Simulation summary

Compound & Space group & Theory & Remark & Formation energy [eV/atom] & experimental value \\
\hline
ordered ZrSe₁.₇₅S₀.₂₅ & Cm & HSE06+D3(BJ) & - & -1.6 & - \\
Ti₃MoSi₂ & Cmmm & HSE06 & doubtful: it includes the strain energy of another functional's geometry & -0.6 & - \\
La4Sc2O9 & P-3m1 & LDA & doubtful: it includes the strain energy of another functional's geometry & -3.7 & - \\
Hf3Zr3AuSn & R3 & r2SCAN & - & -0.3 & - \\
Ga₄N₂AsSb & Pmm2 & SCAN & doubtful: it includes the strain energy of another functional's geometry & 0.0 & - \\
Ta4InGeN2 & P-6m2 & MS-B86bl & doubtful: it includes the strain energy of another functional's geometry & -0.4 & - \\
La₂CuO₂ & I4/mmm & r2SCAN & - & -2.4 & - \\
YScCS & R3m & PET-OMat-S (machine-learned potential) & - & -1.3 & - \\
Ni4In5Sn3 & P-43m & PBEsol & - & -0.2 & - \\
KRuO₃ & P4/mmm & SevenNet-0 (machine-learned potential) & - & -1.2 & - \\
In₂GaAl₃Sb₆ & P3m1 & r2SCAN & - & -0.2 & - \\
ZnSe (zinc monoselenide) & P6₃/mmc & PBEsol & - & -0.4 & ZnSe (F-43m): formation enthalpy -170 kJ/mol (give or take 0.022, at room temperature, by oxide-melt solution calorimetry) \\
Na₃Ag₃Sb₂ & R3̄m & PET-OMat-S+D3(BJ) (machine-learned potential) & - & -0.2 & - \\
Al₄N₃P & Pmm2 & PET-MAD-S 1.6 (machine-learned potential) & - & -1.2 & - \\
Ba₂AgO₂F & R3̄m & PBEsol+D3 & - & -2.5 & - \\
CsK3Te2 & P-4m2 & PET-MAD-S 1.6 (machine-learned potential) & - & -1.2 & - \\
K₂Ca₂SbBi & P4mm & HSE06 & - & -0.9 & - \\
ordered Mg₀.₈Hg₀.₂S₀.₂Te₀.₈ & R3m & r2SCAN & - & -1.0 & - \\
LiGaTe₂ (lithium gallium ditelluride) & P3m1 & PBEsol & - & -0.4 & - \\
ordered Li₃As₀.₅Sb₀.₅ & P6̄m2 & r2SCAN+SOC & - & -0.8 & - \\
ordered Mg₀.₅Cd₀.₂₅Hg₀.₂₅Te & P3m1 & SevenNet-l3i5+D3(BJ) (machine-learned potential) & - & -0.5 & - \\
NbTa₂C₂ & R3̄m & RPA@r2SCAN & - & -0.7 & - \\
Cd4SSe2Te & Cm & PBEsol & - & -0.5 & - \\
Hf2Ir & I4/mcm & AM05 & - & -0.7 & - \\
ordered Cd₀.₂₅Zn₀.₇₅Se₀.₅S₀.₂₅Te₀.₂₅ & Cm & optB86b-vdW & doubtful: it includes the strain energy of another functional's geometry & -0.6 & - \\
RbNa₂YCl₆ & R3 & PET-OMAD-S (machine-learned potential) & - & -2.1 & - \\
AuAg₅ & P6̄2m & SCAN & doubtful: it includes the strain energy of another functional's geometry & 0.0 & - \\
ordered Zr₀.₂₅Ti₀.₇₅TaSi & Amm2 & PBEsol & doubtful: it relaxed to a cell whose proportions differ from the given one's by over 8% & -0.6 & - \\
Y₂O & P6₃mc & r2SCAN & - & -2.0 & - \\
MgMoO₄ (magnesium molybdate) & Cmcm & PBEsol & - & -2.3 & MgMoO4 (C2/m): formation enthalpy -1400 kJ/mol (298 K, Kubaschewski's thermochemical tables) \\
ordered Cd₀.₅Zn₀.₅In₂O₄ & F4̄3m & r2SCAN & - & -1.7 & - \\
CsCl-type RhGa & - & TM & - & -0.8 & formation enthalpy -146 kJ/mol (give or take 0.024, by direct synthesis calorimetry) \\